Computed values

crystal, space group, system, method, remark, result, experiment
MoWS₂Se₂, Cm, "free-standing 2D crystal, 1 ML", HSE06@PBE, doubtful, electron affinity (EA) 3.2 eV, -
Cu₂AgNi, P3̄m1, "(101̄0) slab, 6.9 Å thick film", DFT-LDA, -, work function 5.1 eV, -
LiSe, P63/mmc, -, PBE0@PBE, -, calculated electronic band gap 1.6 eV, -
NbTaLi₂O₆, Amm2, "neutral Nb on the Li site (Nb_{Li}), relative to the pure elements, supercell of 30 atoms", PET-OMat-S (machine-learned potential), -, formation enthalpy 3.5 eV, -
GaAuPAs, R3m, "(112̄0) slab, 7.8 Å thick film", GGA-PBE, -, electron affinity (EA) 4.6 eV, -
Ca₄Te₃Se, Pm3̄m, "Bi incorporated on the Ca sublattice (Bi_{Ca}) (next to 2 Se and 4 Te), 12.5% Bi doping", RPBE, doubtful, M_tot per cell 0.978 Bohr magnetons, -
SiSn, R3m, "Ga substituting for Si (next to 3 Si and 1 Sn), 6.25% Ga", GGA-PBE, -, density of states N(E) averaged over approximately E_F ± 0.4 eV 0.098 states/eV per atom, -
B₂₃SiAs₄, Cm, -, GGA-PBEsol, -, calculated widest band gap in the vicinity of the Fermi level 2.011 eV; calculated energy separation between the highest filled and lowest empty states 0.000 eV, -
ZrSSe, P3m1, "neutral F interstitial (Fᵢ), relative to the pure elements, supercell of 27 atoms", PBE+D3(BJ), -, formation enthalpy -1.7 eV, -
Cu3Au-type AuAg₃, -, "(111) slab, 7.2 Å thick film", PW91, -, work function 4.7 eV, -
Hf₂N₂ClBr, R3m, -, DFT-LDA, -, atomic volume 17 A^3/atom, -
NbTaP₂, Imm2, "(100) slab, 8.3 Å thick film", DFT-LDA, -, calculated electronic band gap 0.0 eV, -
rhombohedral Al4C3, R-3m, "(11-20) surface, 8.3 Å film", PBE+D3(BJ), -, electron affinity (EA) 3.8 eV, -
In3As2Sb, P3m1, "(11-20) surface, 4.4 Å film", HSE03, -, calculated lowest direct band-gap energy E_dir 2.029 eV, -
Zn₂Pt₂InMg, Imm2, -, GGA-PBE, -, density of states N(E) averaged over approximately E_F ± 0.4 eV 0.286 states/eV per atom, -
wurtzite ZnTe, P63mc, -, PET-OMAD-S+D3(BJ) (machine-learned potential), -, atomic volume 27 A^3/atom, volume = 27.59 Å³/atom (diffraction)